1. Na2Ca2(CO3)3 (space group Amm2): r²SCAN shear modulus 36.1 GPa, Young's modulus E 92.0 GPa, negative ratio of transverse to axial strain 0.28, crystal density 2.64 g/cm3, bulk modulus (K) 66.4 GPa, AU 0.41; vs experiment: density = 2.6 g/cm³ (shortite, printed as specific gravity), bulk modulus = 56.6 GPa (single crystal, single-crystal X-ray diffraction to 14 GPa)
2. Sr2Pd4CuAs3 (space group P-4m2): r²SCAN shear modulus 29.3 GPa, Young's modulus E 79.8 GPa, negative ratio of transverse to axial strain 0.36, crystal density 7.61 g/cm3, bulk modulus (K) 96.3 GPa, AU 0.86
3. BaTiO3 (space group P21/m): r²SCAN shear modulus 22.9 GPa, Young's modulus E 60.4 GPa, negative ratio of transverse to axial strain 0.32, crystal density 4.03 g/cm3, bulk modulus (K) 54.3 GPa, AU 2.1; vs experiment: BaTiO3 (P4mm): Young's modulus = 110 GPa (298 K, poled ceramic), Poisson's ratio = 0.325 (298 K), density = 6.017 g/cm³; BaTiO3 (tetragonal, P4mm): shear modulus = 67 GPa (polycrystal, 293 K, isotropic average from single-crystal data), bulk modulus = 168 GPa (single crystal, 298 K, Reuss value from single-crystal elastic constants)
4. Na2Pr4O2Cl9 (space group P21/m): r²SCAN shear modulus 16.2 GPa, Young's modulus E 42.1 GPa, negative ratio of transverse to axial strain 0.30, crystal density 3.76 g/cm3, bulk modulus (K) 34.5 GPa, AU 0.28
5. ZnPtTeO6 (space group P-31c): r²SCAN shear modulus 64.1 GPa, Young's modulus E 168 GPa, negative ratio of transverse to axial strain 0.31, crystal density 7.91 g/cm3, bulk modulus (K) 138 GPa, AU 1.3
6. La2Ni3RhAs4 (space group P-4m2): r²SCAN shear modulus 56.1 GPa, Young's modulus E 146 GPa, negative ratio of transverse to axial strain 0.30, crystal density 8.15 g/cm3, bulk modulus (K) 125 GPa, AU 0.36
7. CaMg(SO4)2 (space group P-3m1): r²SCAN shear modulus 41.5 GPa, Young's modulus E 107 GPa, negative ratio of transverse to axial strain 0.28, crystal density 2.87 g/cm3, bulk modulus (K) 78.6 GPa, AU 1.1
8. C14H26AuF6N10Ni2O4P (space group P-1): r²SCAN+rVV10 shear modulus 7.2 GPa, Young's modulus E 19.1 GPa, negative ratio of transverse to axial strain 0.32, crystal density 2.18 g/cm3, bulk modulus (K) 17.1 GPa, AU 0.91
9. Mg9GaSn2 (space group P4/mmm): r²SCAN shear modulus 27.5 GPa, Young's modulus E 69.1 GPa, negative ratio of transverse to axial strain 0.26, crystal density 3.38 g/cm3, bulk modulus (K) 47.1 GPa, AU 0.08
10. Ba2TiSe2S2 (space group I4/mmm): r²SCAN+rVV10 shear modulus 30.4 GPa, Young's modulus E 77.9 GPa, negative ratio of transverse to axial strain 0.28, crystal density 4.87 g/cm3, bulk modulus (K) 59.2 GPa, AU 0.59
11. Sr2BiTaO6 (space group C2/m): r²SCAN shear modulus 53.4 GPa, Young's modulus E 142 GPa, negative ratio of transverse to axial strain 0.33, crystal density 7.43 g/cm3, bulk modulus (K) 138 GPa, AU 1.2
12. Hf2BiP (space group P63/mmc): r²SCAN shear modulus 69.6 GPa, Young's modulus E 175 GPa, negative ratio of transverse to axial strain 0.26, crystal density 11.7 g/cm3, bulk modulus (K) 120 GPa, AU 0.61